Calculated properties

- Ba4PbO5 [I4, No. 79]: HSE density ρ 6.758 g/cc, mean nearest-neighbor separation 2.580 Å, lattice constant a 8.579 Å, unit cell dimension c 5.586 Å, Ba-site bond length averaged over the 6 nearest neighbours 2.749 Å
- BaCuZnAl [R3m]: r²SCAN density ρ 5.069 g/cc, mean nearest-neighbor separation 2.712 Å, lattice constant a 4.351 Å, unit cell dimension c 17.57 Å, Ba-site bond length averaged over the 14 nearest neighbours 3.666 Å
- Na2Ga2SSe3 [R3m, No. 160]: r2SCAN+D3(BJ) density ρ 3.755 g/cc, mean nearest-neighbor separation 2.653 Å, lattice constant a 3.722 Å, unit cell dimension c 50.25 Å, Na-site bond length averaged over the 4 nearest neighbours 2.900 Å
- HfMg [P4/nmm, No. 129]: r²SCAN density ρ 7.493 g/cc, mean nearest-neighbor separation 3.051 Å, lattice constant a 3.056 Å, unit cell dimension c 9.625 Å, Mg-site bond length averaged over the 12 nearest neighbours 3.211 Å
- Al3GaN4 [P-4m2, No. 115]: r²SCAN density ρ 4.025 g/cc, mean nearest-neighbor separation 1.898 Å, lattice constant a 3.115 Å, unit cell dimension c 8.787 Å, Al-site bond length averaged over the 4 nearest neighbours 1.893 Å
- Fr2Mn2BrCl5 [Amm2, No. 38]: HSE (remark: not the ground state) density ρ 4.225 g/cc, mean nearest-neighbor separation 2.807 Å, lattice constant a 6.383 Å, b lattice parameter 7.609 Å, unit cell dimension c 13.16 Å, mean interatomic distance between chlorine and its 2 nearest neighbouring atoms 2.545 Å
- LaAg4In [F-43m, No. 216]: r²SCAN density ρ 8.974 g/cc, mean nearest-neighbor separation 2.975 Å, lattice constant a 7.975 Å, Ag-site bond length averaged over the 6 nearest neighbours 2.819 Å
- CdPbS2 [P4/mmm, No. 123]: r²SCAN density ρ 6.767 g/cc, mean nearest-neighbor separation 2.864 Å, mean interatomic distance between lead and its 6 nearest neighbouring atoms 2.866 Å, mean interatomic distance between cadmium and its 6 nearest neighbouring atoms 2.866 Å
- Sr2As2O2Te2Se [C2/m, No. 12]: r²SCAN density ρ 5.243 g/cc, mean nearest-neighbor separation 2.296 Å, lattice constant a 13.96 Å, b lattice parameter 4.065 Å, unit cell dimension c 9.467 Å, ∠(a, c) of the conventional cell 125.4 °
- NiIn2 [I4/mcm, No. 140]: GGA-PBEsol density ρ 8.833 g/cc, mean nearest-neighbor separation 2.701 Å, lattice constant a 6.339 Å, unit cell dimension c 5.395 Å, Ni-site bond length averaged over the 10 nearest neighbours 2.702 Å
- ZrSi5C6 [R3]: r²SCAN density ρ 3.760 g/cc, mean nearest-neighbor separation 1.901 Å, lattice constant a 5.547 Å, unit cell dimension c 15.10 Å, Zr-site bond length averaged over the 4 nearest neighbours 2.178 Å
- SrRhNi [Imma]: r²SCAN density ρ 7.785 g/cc, mean nearest-neighbor separation 2.783 Å, lattice constant a 5.232 Å, b lattice parameter 5.454 Å, unit cell dimension c 7.451 Å, Sr-site bond length averaged over the 16 nearest neighbours 3.153 Å
- Ti2TaGe [Fm-3m, No. 225]: r²SCAN density ρ 9.050 g/cc, mean nearest-neighbor separation 2.751 Å, lattice constant a 6.353 Å, Ge-site bond length averaged over the 8 nearest neighbours 2.751 Å
- InPO4 [I-4, No. 82]: GGA-PBEsol density ρ 3.333 g/cc, mean nearest-neighbor separation 1.628 Å, lattice constant a 5.220 Å, unit cell dimension c 7.673 Å, shortest distance between indium and a neighbouring atom 2.035 Å; vs lab value: InPO4 (Cmcm): density = 4.9 g/cm³
- monoclinic CaC2-II: HSE density ρ 2.190 g/cc, mean nearest-neighbor separation 1.687 Å, lattice constant a 6.633 Å, b lattice parameter 4.170 Å, unit cell dimension c 7.329 Å, ∠(a, c) of the conventional cell 106.4 °; vs lab value: density = 2.17 g/cm³ (II, X-ray density), a = 6.6, b = 4.19, c = 7.31 Å (83 K, on the paper's own axes)
- MgTa2Se6 [Imm2]: r²SCAN density ρ 6.332 g/cc, mean nearest-neighbor separation 2.494 Å, lattice constant a 7.183 Å, b lattice parameter 9.514 Å, unit cell dimension c 6.601 Å, average distance from the Se site to its first coordination shell 2.592 Å
- AlScGa [P63/mmc]: r²SCAN density ρ 4.391 g/cc, mean nearest-neighbor separation 2.743 Å, lattice constant a 4.671 Å, unit cell dimension c 5.670 Å, Al-site bond length averaged over the 14 nearest neighbours 3.017 Å
- LaNbSe4 [C2/c, No. 15]: GGA-PBEsol density ρ 5.895 g/cc, mean nearest-neighbor separation 2.592 Å, lattice constant a 8.187 Å, b lattice parameter 14.28 Å, unit cell dimension c 6.421 Å, ∠(a, c) of the conventional cell 124.7 °
- Al5AsSb4 [Imm2, No. 44]: r²SCAN density ρ 4.127 g/cc, mean nearest-neighbor separation 2.592 Å, lattice constant a 4.300 Å, b lattice parameter 21.50 Å, unit cell dimension c 6.066 Å, Al-site bond length averaged over the 4 nearest neighbours 2.633 Å
- TiSiO4 [Pnc2, No. 30]: r²SCAN density ρ 4.367 g/cc, mean nearest-neighbor separation 1.774 Å, lattice constant a 4.716 Å, b lattice parameter 4.366 Å, unit cell dimension c 5.169 Å, Ti-site bond length averaged over the 6 nearest neighbours 1.957 Å
- Ti2VSn [P4/mmm]: r²SCAN density ρ 6.516 g/cc, mean nearest-neighbor separation 2.765 Å, lattice constant a 3.327 Å, unit cell dimension c 6.112 Å, V-site bond length averaged over the 14 nearest neighbours 2.942 Å
- ScSO [Cm, No. 8]: r²SCAN density ρ 3.326 g/cc, mean nearest-neighbor separation 2.010 Å, ⟨dNN⟩ for O 1.874 Å, ⟨dNN⟩ for S 2.116 Å
- InAlPSb [Pmm2]: r²SCAN density ρ 4.504 g/cc, mean nearest-neighbor separation 2.568 Å, lattice constant a 4.235 Å, b lattice parameter 4.267 Å, unit cell dimension c 12.02 Å, Al-site bond length averaged over the 4 nearest neighbours 2.498 Å
- Rb3KSe2 [P-4m2, No. 115]: r²SCAN density ρ 2.977 g/cc, mean nearest-neighbor separation 3.442 Å, lattice constant a 5.635 Å, unit cell dimension c 7.967 Å, Se-site bond length averaged over the 8 nearest neighbours 3.451 Å
- CuAu2PdIn [P3m1, No. 156]: GGA-PBEsol density ρ 12.75 g/cc, mean nearest-neighbor separation 2.600 Å, lattice constant a 4.334 Å, unit cell dimension c 5.432 Å, Pd-site bond length averaged over the 8 nearest neighbours 2.802 Å
- NaCaAlH6 [F-43m, No. 216]: r²SCAN density ρ 1.754 g/cc, mean nearest-neighbor separation 1.901 Å, lattice constant a 7.139 Å, Ca-site bond length averaged over the 12 nearest neighbours 2.525 Å
- RbAuS [P-6m2]: r²SCAN density ρ 6.493 g/cc, mean nearest-neighbor separation 2.835 Å, lattice constant a 4.312 Å, unit cell dimension c 4.995 Å, Au-site bond length averaged over the 3 nearest neighbours 2.489 Å
- CaInI3 [Cmcm, No. 63]: r²SCAN density ρ 4.421 g/cc, mean nearest-neighbor separation 3.184 Å, lattice constant a 4.561 Å, b lattice parameter 15.11 Å, unit cell dimension c 11.68 Å, average distance from the I site to its first coordination shell 3.199 Å
- Ti4C3 [I4/mmm]: r²SCAN density ρ 4.697 g/cc, mean nearest-neighbor separation 2.111 Å, lattice constant a 4.305 Å, unit cell dimension c 8.679 Å, average distance from the Ti site to its first coordination shell 2.147 Å
- TiPdPb [F-43m, No. 216]: r²SCAN density ρ 9.717 g/cc, mean nearest-neighbor separation 2.717 Å, lattice constant a 6.275 Å, Pb-site bond length averaged over the 4 nearest neighbours 2.717 Å
- CsRb4AgO2Te [P4/mmm, No. 123]: r²SCAN density ρ 3.882 g/cc, mean nearest-neighbor separation 2.690 Å, lattice constant a 5.681 Å, unit cell dimension c 9.838 Å, mean interatomic distance between cesium and its 2 nearest neighbouring atoms 2.910 Å, mean interatomic distance between rubidium and its 2 nearest neighbouring atoms 2.860 Å
- Mg2TeSe [P4/mmm]: r²SCAN density ρ 4.516 g/cc, mean nearest-neighbor separation 2.856 Å, mean interatomic distance between selenium and its 6 nearest neighbouring atoms 2.863 Å, mean interatomic distance between tellurium and its 6 nearest neighbouring atoms 2.863 Å